Cu2SeS (P-6m2, #187) / r2SCAN / photon-energy span of the optically clear window above the lowest-lying plasmon mode 0.13 eV / spectral bandwidth of optical hyperbolicity 0.37 eV / chroma in the L*a*b* color space 12 / CIE 1976 lightness (L*) 59 / CIE a* -9 / b* 8
YSn3Sb4 (Pm-3m) / PBEsol / density 6.70 g cm⁻³ / electronic DOS g(E_F) 0.45 per eV per atom
K2SnBi (P4/mmm) / r²SCAN+rVV10, from the optical spectrum / Drude plasma frequency 5.99 eV
CaPt3Au2 (P6/mmm) / r2SCAN / total magnetic moment per atom 0.00 μB/atom
Hg2WO4 (C2/c, #15) / r²SCAN+rVV10 / conduction-band effective mass 0.68 m_e
ScMoB2 (Pnma, #62) / PBEsol, at 300 K with vibrations / vibrationally corrected PBEsol equilibrium volume at 300 K 11.85 Å^3/atom
LaIr3B2 (P6/mmm, #191) / r²SCAN+rVV10 / theoretical bandgap 0.00 eV [experiment: band gap = 0 eV (CaCu5 type (hP6), a metal, no gap)]
Na2SrSe2 (P-3m1) / r²SCAN+rVV10 / density 3.54 g cm⁻³ / formation energy with respect to competing phases 20 meV/atom / atomisation energy per atom 3.61 eV/atom
Mg2CdIn (P4/mmm) / r2SCAN / r2SCAN electron-phonon resistivity at 300 K in the lowest-resistivity direction 5.52 uOhm cm / resistivity anisotropy ρ_max/ρ_min (r2SCAN) 1.06 / electrical resistivity due to phonon scattering at 77 K, calculated with Ziman's formula and the r2SCAN functional 1.12 uOhm cm / electron transport lifetime τ_tr at 300 K (Drude model, r2SCAN) 10.6 fs / ħω_p (r²SCAN) 9.08 eV / r2SCAN square-wire resistivity ρ (w = 8 nm, T = 300 K) 11.6 uOhm cm
LiAl7Si2N10 (P2_1, #4) / r²SCAN, averaged at 300 K / average hole effective mass 12.91 m_e
TiCoGa (P-62m) / r2SCAN / E_form -0.47 eV/atom
orthorhombic CuS / r²SCAN+rVV10 / photon-energy span of the optically clear window above the lowest-lying plasmon mode 0.43 eV / spectral bandwidth of optical hyperbolicity 1.00 eV / chroma in the L*a*b* color space 15 / CIE 1976 lightness (L*) 51 / CIE a* -4 / b* -14
PbGeO3 (R-3, #148) / rev-vdW-DF2 / theoretical bandgap 3.03 eV [experiment: PbGeO3 (phase not stated): optical gap = 3.94 eV (powder, nanostructure, flower-like microstructures of nanorods 100-300 nm wide, optical absorption edge)]
zinc-blende CdSe (F-43m) / r2SCAN / V/N 28.8 Å^3/atom [experiment: CdSe (P63mc): volume = 28.05 Å³/atom (diffraction)]
LiInI4 (I-4, #82) / LDA / E_form -0.70 eV/atom
Y2Pd3Ge4 (Cmcm, #63), ISPIN = 1 / r2SCAN / V/N 18.9 Å^3/atom
LiZnSi (P-6m2, #187) / r²SCAN+rVV10 / theoretical bandgap 0.00 eV
KNa2Al3F12 (C2) / r2SCAN (remark: without LO-TO splitting) / ω_max(Γ) 711 cm⁻¹
GaAlCl6 (P312, #149) / r2SCAN / clamped-ion permittivity ε_∞ computed with the r2SCAN functional 3.15
SrHgF4 (C2/c, #15) / r2SCAN / E_form -2.92 eV/atom
HfVGaC (P-6m2, #187) / PBE / theoretical bandgap 0.00 eV
ReSi (P213) / PBEsol / resistivity of a square wire of width 8 nm at 300 K 77.0 uOhm cm
RbScTe4 (P4/nbm, #125) / HSE06 / theoretical bandgap 0.39 eV
Y2O2IBr (P4mm), temperature: 300 / r²SCAN+rVV10 / largest principal value of the lattice thermal conductivity tensor at 300 K from r²SCAN with van der Waals interactions 7.4 W/m·K / isotope-pure κ_ph at T = 300 K, averaged over directions (BTE, r2SCAN) 5.20 W/m·K / proportion of heat-carrying phonon scattering due to four-phonon interactions in an r2SCAN BTE calculation at 300 K 10 % / phonon MFP at 50% of cumulative κ_L at 300 K from the Boltzmann transport equation with r2SCAN 11.4 nm